Benchmark for H3Cu2O3Cl (R-3m)

### Density
| source | value | notes |
|---|---|---|
| lab | 3.74 g/cm³ | paratacamite |
| DFT (r2SCAN) | 3.753 g/cm³ | calculated |

### Lattice constant c
| source | value | notes |
|---|---|---|
| lab | 14.041 Å | diffraction |
| DFT (r2SCAN) | 13.75 Å | calculated |

### Volume
| source | value | notes |
|---|---|---|
| lab | 10.50 Å³/atom | diffraction |
| SevenNet-l3i5 (machine-learned potential) | 10.83 Å³/atom | calculated |
| DFT (r2SCAN) | 10.5 Å³/atom | calculated |
| MACE-MPA-0 (machine-learned potential) | 11.07 Å³/atom | calculated |
| DFT (PBEsol) | 10.34 Å³/atom | calculated |

### Lattice constant a
| source | value | notes |
|---|---|---|
| lab | 6.827 Å | diffraction |
| DFT (r2SCAN) | 6.899 Å | calculated |